At the TM level, SbSO (space group I4/mmm) shows an average volume per atom of 17.0 Å³/atom.

According to r²SCAN, HfTiPt3Ni3 (space group Fmmm) (at 3 GPa) has a lattice parameter along the a axis of 7.539 angstrom, a unit cell dimension b of 7.677 angstrom, a unit-cell edge length c of 15.15 angstrom, a ρ of 14.96 g cm⁻³, a mean NN distance of 2.624 angstrom and a minimum first-shell distance around Ni of 2.610 angstrom.

At the HSE06 level, wurtzite-derived Mg2PN3 shows a computed Eg of 5.13 eV. In experiments on it, the band gap is 5.0 eV (powder, diffuse reflectance).

At the AM05 level, Cr3Au (space group Pm-3n) (on the lattice of V3Au) shows a net magnetic moment μ of 0.00 μB per atom.

At the r²SCAN level, IrAsTe (space group Pca21) (-2.25% uniaxial strain along [010]) shows a computed min. direct gap of 1.425 eV.

According to PET-OMAD-S (machine-learned potential), BaMg6Cu2Au2 (space group Amm2, orthorhombic) has a ΔEf of -0.29 eV atom⁻¹.

According to LAK, Ba3Lu2O6 (space group I4/mmm, tetragonal) (remark: doubtful: the cell isn't fully relaxed) has an electron effective mass m* of 1.15 m_e.

According to HSE06, La4Y2Ge3Se3 (space group Cm, monoclinic) has an electronic DOS in a window of about ±0.4 eV centered on the Fermi energy of 0.213 states/eV per atom.